Simulation summary

## trigonal SnGe₂ (space group P3̄m1), +0.5% (0001) biaxial strain
r2SCAN+SOC results
volume: 27.0 Å³ per atom

## monoclinic Cu₂SnO₂ (space group C2/c)
SG4 results
volume: 13.3 Å³ per atom

## ZrNbSn (space group I4/mmm), +3% biaxial strain in the (110) plane
r2SCAN results
volume: 22.3 Å³ per atom

## 3R-niobium(IV) selenide, +1% (0001) biaxial strain
r2SCAN+D3(BJ) results
volume: 22.4 Å³ per atom
experimental value: unstrained NbSe2 (R3m): volume = 21.62 Å³/atom (diffraction)

## CsRb2MgBr5 (space group Immm), -1.5% biaxial strain in the (100) plane
mBEEF results
volume: 37.4 Å³ per atom

## KVTe3 (space group C2221)
HSE06 results
volume: 31.6 Å³ per atom

## tetragonal MoCuAl₄ (space group P4/mmm)
EAM (force field) results
remark: doubtful: it relaxed to a cell whose proportions differ from the given one's by over 8%
volume: 19.0 Å³ per atom

## monoclinic HfVSi₂O₇ (space group C2), at 4.5 GPa
HISS results
volume: 11.3 Å³ per atom